Calculated properties

* C40 CrSi2 (P6222): DFT (r2SCAN) V/N 11.6 Å3/atom; vs lab value: volume 12.02 Å³/atom (diffraction)
* trigonal Bi6Al5IrW6O36 (P321): DFT (r2SCAN) V/N 12.4 Å3/atom
* cubic W3CoGa2C (Fd-3m): DFT (PBEsol) V/N 12.6 Å3/atom
* hexagonal Sc2Mg3Sn3 (P63/mcm): DFT (r2SCAN) V/N 24.1 Å3/atom
* Yb3Ni7B2 (P63/mmc): DFT (r2SCAN) V/N 12.8 Å3/atom
* monoclinic KNaMnAs2O6 (P21): r2SCAN+U V/N 16.9 Å3/atom
* trigonal W25N36 (P321), NSP calculation: DFT (r2SCAN) V/N 10.8 Å3/atom
* Co(SCN)2 (C2/m): r2SCAN+rVV10 V/N 15.0 Å3/atom; vs lab value: volume 16.55 Å³/atom (2 K, diffraction)
* triclinic Ag8Mg15AuGa7TiS32 (P1): r2SCANh V/N 22.2 Å3/atom
* trigonal Zr5Cd2PbB8 (P3m1): DFT (r2SCAN) V/N 13.5 Å3/atom
* trigonal WPt3 (P-3m1): DFT (r2SCAN) V/N 15.4 Å3/atom
* triclinic NiHf11O24 (P1): DFT (r2SCAN) V/N 11.4 Å3/atom
* monoclinic ZnBeSi2N4 (Pc): DFT (r2SCAN) V/N 9.3 Å3/atom
* trigonal FeCoPd10 (P3m1): DFT (r2SCAN) V/N 14.5 Å3/atom
* tetragonal RbZnSb (P4/nmm): r2SCAN+rVV10 V/N 30.4 Å3/atom
* Bi12RuO20 (I23): DFT (r2SCAN) V/N 16.2 Å3/atom